DFT results

- rhombohedral TiWCSi (R3m, rhombohedral), biaxially strained by +1.2% in the (0001) plane: hybrid DFT (HSE06) density of states within about 0.2 eV of the Fermi level 0.510 states/eV per atom, mean Fermi velocity 4.525 10⁵ m/s
- Mn3Sn (Fm-3m), -4.5% uniaxial strain along [001], other dimensions held: DFT (PBEsol) (remark: not the ground state; doubtful) density of states within about 0.2 eV of the Fermi level 0.716 states/eV per atom, mean Fermi velocity 1.845 10⁵ m/s, spin polarisation near the Fermi level 92.47 %, largest spin moment on one atom 2.920 μB, magnetocrystalline anisotropy (positive for an easy axis) -0.030 meV/atom, magnetocrystalline anisotropy per volume (positive for an easy axis) -0.365 MJ/m³ [experiment: unstrained Mn3Sn (P63/mmc): ordered moment = 2.54 μB (single crystal, for Mn, single-crystal neutron diffraction at 300 K)]
- orthorhombic AuGe4 (Ccce, orthorhombic), biaxially strained by +1.2% in the (010) plane: optB88-vdW density of states within about 0.2 eV of the Fermi level 0.406 states/eV per atom
- monoclinic SnMoTe4 (Cm, monoclinic): hybrid DFT (HSE06) density of states within about 0.2 eV of the Fermi level 0.389 states/eV per atom
- orthorhombic Cr2TaMoC4 (Pmm2, orthorhombic), ε_[010] = +1.5%, uniaxial: WC density of states within about 0.2 eV of the Fermi level 0.493 states/eV per atom
- tetragonal CrMnPd6 (P4/mmm, tetragonal): DFT (PBEsol) density of states within about 0.2 eV of the Fermi level 1.292 states/eV per atom, spin polarisation near the Fermi level 35.87 %, largest spin moment on one atom 3.799 μB, magnetocrystalline anisotropy (positive for an easy axis) 0.057 meV/atom, magnetocrystalline anisotropy per volume (positive for an easy axis) 0.645 MJ/m³, orbital moment of the most magnetic element 0.021 μB
- tetragonal BaCuTe2 (P4/nmm, tetragonal), biaxially strained by +0.5% in the (001) plane: hybrid DFT (HSE06) density of states within about 0.2 eV of the Fermi level 0.177 states/eV per atom
- Zr2PdSi2 (Immm): DFT (PBEsol) density of states within about 0.2 eV of the Fermi level 0.625 states/eV per atom, energy relative to the C2/m structure 8.88 meV/atom
- orthorhombic CuO2F (C2221, orthorhombic), -3% biaxial strain in (001), no Poisson relaxation: HLE17 density of states within about 0.2 eV of the Fermi level 0.180 states/eV per atom
- rhombohedral Ir3Te4 (R-3m, rhombohedral): DFT (r2SCAN) density of states within about 0.2 eV of the Fermi level 0.885 states/eV per atom
- tetragonal Pd5SnGe (P4/mmm, tetragonal): TASK density of states within about 0.2 eV of the Fermi level 0.158 states/eV per atom
- orthorhombic Hf3Nb3Pt2 (Pmm2, orthorhombic), uniaxial [010] strain of -4.5%, laterally clamped: rev-vdW-DF2 density of states within about 0.2 eV of the Fermi level 0.631 states/eV per atom
- NbCo3NiAg (R3m), at 6 GPa: DFT-LDA density of states within about 0.2 eV of the Fermi level 1.179 states/eV per atom, spin polarisation near the Fermi level -43.31 %, largest spin moment on one atom 0.764 μB
- trigonal Ti2C (dititanium carbide) (P-3m1, trigonal): DFT (PBEsol) density of states within about 0.2 eV of the Fermi level 0.757 states/eV per atom, mean Fermi velocity 2.466 10⁵ m/s
- cubic K2TaBr6 (Fm-3m, cubic), uniaxial [110] strain of +2.4%, laterally clamped: PBEsol+SOC density of states within about 0.2 eV of the Fermi level 0.847 states/eV per atom
- L12 HfPt3 (Pm-3m): OFR2 density of states within about 0.2 eV of the Fermi level 0.064 states/eV per atom
- rhombohedral Sb3Te4 (R-3m, rhombohedral): HSE06+D3(BJ) density of states within about 0.2 eV of the Fermi level 0.398 states/eV per atom
- monoclinic Ca2Pt2GaSn3 (Cm, monoclinic), at 0.5 GPa: r2SCAN+SOC density of states within about 0.2 eV of the Fermi level 0.293 states/eV per atom
- AsSb2Se4 (R-3m), on the lattice of AsSb2Te4: rVV10 (remark: doubtful: a control may not isolate what it is meant to, or may not be quite as described) density of states within about 0.2 eV of the Fermi level 0.404 states/eV per atom
- tetragonal IrCo (I41/amd, tetragonal): DFT (r2SCAN) density of states within about 0.2 eV of the Fermi level 1.041 states/eV per atom, mean Fermi velocity 3.697 10⁵ m/s, spin polarisation near the Fermi level -29.86 %, largest spin moment on one atom 1.808 μB
- tetragonal PrMnTiSn2 (I-4m2, tetragonal): PBEsol+SOC (remark: doubtful) density of states within about 0.2 eV of the Fermi level 1.989 states/eV per atom, largest spin moment on one atom 2.910 μB, largest orbital moment on one atom, in size 1.593 μB
- Ru4ZnGa5 (P4/mmm): hybrid DFT (HSE06) density of states within about 0.2 eV of the Fermi level 0.274 states/eV per atom
- orthorhombic Cu2CdSnSe4 (copper cadmium tin selenide) (Pmm2, orthorhombic): AM05 density of states within about 0.2 eV of the Fermi level 0.091 states/eV per atom
- cubic niobium-three-tin: DFT (r2SCAN) density of states within about 0.2 eV of the Fermi level 1.423 states/eV per atom